DFT results

crystal & symmetry & case & lab value & theory & remark & result \\
\hline
InAgNi$_2$ & No. 164 & - & - & DFT-PBEsol & - & volume 16.1 Å³ per atom \\
WVS4 & Pmma & - & - & PBEsol+DMFT & - & largest lasting moment of a d shell in the paramagnet 0.296 μB; largest instantaneous moment of a d shell 1.800 μB; mass enhancement of the quasiparticles 1.222 \\
Ni$_6$Pt$_5$Co (001) & No. 71 & 11.2 Å thin film & - & DFT-PBEsol & - & density of states within about 0.2 eV of the Fermi level 1.409 states/eV per atom; spin polarisation near the Fermi level -55.75 %; largest spin moment on one atom 1.948 μB \\
InNbO$_4$ (indium niobate) & No. 13 & Cu$_{\mathrm{In}}$, Cu doping level: 25% & - & PBEsol+DMFT & - & largest lasting moment of a d shell in the paramagnet 1.664 μB; largest instantaneous moment of a d shell 1.742 μB \\
RuMo$_2$Te$_4$ & No. 1 & neutral V$_{\mathrm{Te}}$ (site 3 of 8), 28-atom supercell, referenced to the pure elements & - & DFT-PBEsol & - & formation energy 2.29 eV \\
Al$_2$Ta$_3$ZrC$_2$ & No. 156 & - & - & MACE-MPA-0 (machine-learned potential) & - & lowest optical phonon at the zone centre (negative if imaginary) 58.37 cm⁻¹ \\
TaPdTe2 & P21/c & sheet, 2 layers & - & r2SCAN+D3(BJ) & - & mean distance to the nearest neighbour 2.689 Å; height between the outermost atoms 12.16 Å; mean spacing of the layers 7.353 Å \\
Si$_2$Te$_2$I & No. 2 & - & - & rVV10 & - & hole mass (harmonic mean over directions) 0.432 m_e \\
NiPd$_2$Sb$_6$ (10$\bar{1}$0) & No. 162 & 5.7 Å thin film & - & DFT-r2SCAN & doubtful & density of states within about 0.2 eV of the Fermi level 0.463 states/eV per atom \\
GaAl$_3$N$_4$ & No. 156 & neutral V$_{\mathrm{Al}}$ (site 3 of 3), cell size N$_{atoms}$ = 32 & Al0.75Ga0.25N (alloy, wurtzite, P63mc): band gap 5.25 eV (film, 300 K, deep-UV photoluminescence) & DFT (LDA) & doubtful: the moment doesn't fit the electron count, so bands are partly filled on this k-mesh & theoretical widest gap near the Fermi level 2.753 eV; theoretical gap between filled and empty levels 0.000 eV \\
PdCuZnAl & P4mm & (110) surface, 8.6 Å film & - & TASK & - & density of states within about 0.2 eV of the Fermi level 0.296 states/eV per atom \\
ZnCd$_3$SeTe$_3$ & No. 6 & neutral V$_{\mathrm{Zn}}$, cell size N$_{atoms}$ = 32 & - & DFT-PBEsol & - & mean outward shift of the defect site's first shell of neighbours -0.183 Å; largest shift of a host atom 0.240 Å \\